Calculated properties

Ba2NbTiO6 (space group P4/mmm), V_O^{0} center (next to 1 Nb and 1 Ti), simulation box of 30 atoms / GGA-PBEsol / average displacement of first-nearest-neighbor atoms away from the defect site 0.056 Å / largest displacement of a host atom 0.069 Å
Ta2NbN3 (space group P3), V_Nb^{0} center (3-fold site), simulation box of 36 atoms / GGA-PBEsol / density of electronic states g(E) within roughly 0.4 eV on either side of the Fermi level 0.212 states/eV per atom
IrCoNi2Si4 (space group Pm) / PW91 / density of electronic states g(E) within roughly 0.4 eV on either side of the Fermi level 0.370 states/eV per atom
ordered Sn0.3125Ge0.6875 (space group Pmm2), As_Ge center (site 3 of 7), with 9.09% arsenic / GGA-PBEsol / a-axis length 4.276 Å / b-axis length 16.86 Å / c 5.925 Å / average nearest-neighbor distance at the 4-coordinate dopant site 2.601 Å / volume change per atom 1.177 %
rock-salt calcium telluride, (1 1 0) face, 6.7 Å thick layer / LDA / EA 2.91 eV; vs measured: CaTe (Fm-3m): electron affinity 3.53 eV (temperature dependence of conductivity and thermionic emission)
MgSiN2 (space group P3m1), (11-20) surface, 6.2 Å film / GGA-PBE / ionization potential 4.96 eV
MoNbSe4 (space group P-6m2), Cr_Mo center, site fraction 1/4 / rev-vdW-DF2 (remark: doubtful) / a-axis length 3.366 Å / c 12.85 Å / average nearest-neighbor distance at the 6-coordinate dopant site 2.478 Å / volume change per atom -0.961 %
LuTaO4 (space group Pc), (010) surface, 5.0 Å film / revPBE / EA 3.04 eV
CoNiCu (space group I4mm), V_Co^{0} center, simulation box of 27 atoms / GGA-PBEsol / density of electronic states g(E) within roughly 0.4 eV on either side of the Fermi level 1.000 states/eV per atom / spin polarisation near the Fermi level -60.31 % / net spin magnetisation per cell 17.94 μ_B / largest on-site spin moment 1.759 μ_B
ordered Ga0.5Al0.5Sb (space group Cm), (0 1 0) face, 8.8 Å thick layer / PET-MAD-S 1.6 (machine-learned potential) / surface energy per unit area 0.62 J/m²
indium monotelluride (space group I4/mcm), Br_Te center, site fraction 1/16 / optB88-vdW (remark: doubtful: it includes the strain energy of another functional's geometry) / substitution energy -0.41 eV
alpha-cristobalite silica (space group P4_32_12), (1 0 0) face, 5.1 Å thick layer / GGA-PBE / ionization potential 8.53 eV; vs measured: SiO2 (amorphous): ionisation energy 9.4 eV